compound & symmetry & system & observed & theory & computed band gap [eV] \\
\hline
Pb2MgS3 & No. 139 & cell parameters taken from Pb2CdS3 & - & hybrid DFT (HSE06) & 1.86 \\
hcp Ti & - & +4.5% [0001]/[11-20] shear strain & unstrained Ti (P63/mmc): band gap 0 eV (a metal, no gap) & rSCAN & 0.00 \\
KBe2F5 & No. 5 & uniaxial strain ε = -0.5% along [001] & - & hybrid DFT (HSE06) & 9.49 \\
Ta4ReTe10 & No. 8 & - & - & hybrid DFT (HSE06) & 0.00 \\
ordered Mg0.5Hg0.25Zn0.25S & No. 121 & - & - & hybrid DFT (HSE06) & 2.82 \\
ordered Hf0.2Ti0.8Te2 & No. 164 & - & - & HSE12 & 0.00 \\
Nb8Mo & No. 139 & - & - & HSE12s & 0.00 \\
Ag2GeS3 & Cmc21 & +1.6% biaxial strain in the (100) plane & unstrained Ag2GeS3 (Cmc21): band gap 1.98 eV (optical absorption edge) & GW (G0W0 from r2SCAN) & 1.52 \\
Cs3VO2S2 & No. 44 & - & - & DFT (LDA) & 2.14 \\
CsTlIn2Cl4 & No. 10 & - & - & hybrid DFT (HSE06) & 2.90 \\
NbPd2 & No. 71 & under an applied pressure of 6 GPa & - & hybrid DFT (HSE06) & 0.00 \\
PbCu3Te2Se2 & No. 42 & - & - & rMS-RPBEl & 0.00 \\
Pt2Zn4GaSi & No. 187 & - & - & hybrid DFT (HSE06) & 0.00 \\
ZrCuAl & No. 74 & uniaxial strain ∥ [010]: +3%, transverse dimensions constant & - & DFT-PBEsol & 0.00 \\
BaFeS2O8 & No. 164 & - & - & r2SCAN0 & 5.20 \\
C16H8N2 & No. 2 & under an applied pressure of 1.5 GPa & - & TASK & 1.70 \\
Hf3V4N7 & C2/m & on the lattice of Hf3Nb4N7 & - & DFT (r2SCAN) & 0.00 \\
NbCrMo2C2N2 & No. 164 & - & - & optPBE-vdW & 0.00 \\
Fe4Al & No. 87 & - & - & AM05 & 0.00 \\
ordered Cd0.25Mg0.75S0.625Te0.375 & No. 156 & biaxially strained by +0.5% in the (0001) plane & - & DFT-PBEsol & 0.54 \\
Co4Ni3Ga & No. 139 & cell parameters taken from Pt4Ni3Ga & - & MS-PBEl & 0.00 \\
Hf2Mn3Co & No. 166 & - & - & PBEsol+DMFT & 0.00 \\
Mg2MoO5 & No. 63 & under an applied pressure of 10 GPa & - & DD-r2SCANH & 3.68 \\
TaSi3CGe3 & P3m1 & - & - & DFT-PBEsol & 0.00 \\